Simulation summary

In experiments on KNbO3 (P4mm), the volume is 12.98 Å³/atom (diffraction).
Task: estimate the PET-OMAD-S (machine-learned potential) result for rhombohedral potassium niobate.
Answer: volume 13 Å³ per atom

Task: estimate the r2SCAN result for Pt2Pd3 (I4/mmm) (+0.5% equibiaxial strain in (110)).
Answer: density of states within about 0.2 eV of the Fermi level 1.839 states/eV per atom, energy relative to the unstrained cell 0.396 meV/atom and mean in-plane stress, positive in tension 0.757 GPa

Task: estimate the r²SCAN+SOC result for VMo2SiC4 (P3m1).
Answer: formation energy 0.2 eV per atom

Task: estimate the r2SCAN result for MgScCu (I4mm).
Answer: formation energy -0.1 eV per atom

Q: What does TPSS give for Cs2PtCl2Br2 (Pmm2) (remark: doubtful)?
A: The mean electron effective mass is 1.09 electron masses.

Q: What does MACE-MPA-0 (machine-learned potential) give for ZrNiSi (P-62m)?
A: The lowest optical phonon at the zone centre (negative if imaginary) is 125.5 cm⁻¹.

Q: What does PBEsol give for Gd3AlO (P-4m2)?
A: The formation energy is -1.4 eV per atom.

Task: estimate the HSE06+D3(BJ) result for orthorhombic copper germanate (+1% equibiaxial strain in (001)) (remark: not the ground state).
Answer: net magnetic moment 0.2 μB per atom

Task: estimate the optB88-vdW result for K3Na3Sb2AsH3 (R3).
Answer: hole mass (harmonic mean over directions) 0.738 m_e

Q: What does PBEsol give for AgPS (Pnma)?
A: The formation energy is -0.1 eV per atom.

Task: estimate the PBEsol result for LiAg2Al3O6 (C2/m).
Answer: static dielectric constant 11

Q: What does PBEsol give for Ta4Nb3 (R-3m)?
A: The density of states within about 0.2 eV of the Fermi level is 1.365 states/eV per atom, the shear modulus (Hill average) is 55.83 GPa, the Young's modulus (Hill average) is 153.0 GPa, the elastic constant C11 is 269.0 GPa, the elastic constant C12 is 157.7 GPa and the elastic constant C13 is 163.9 GPa.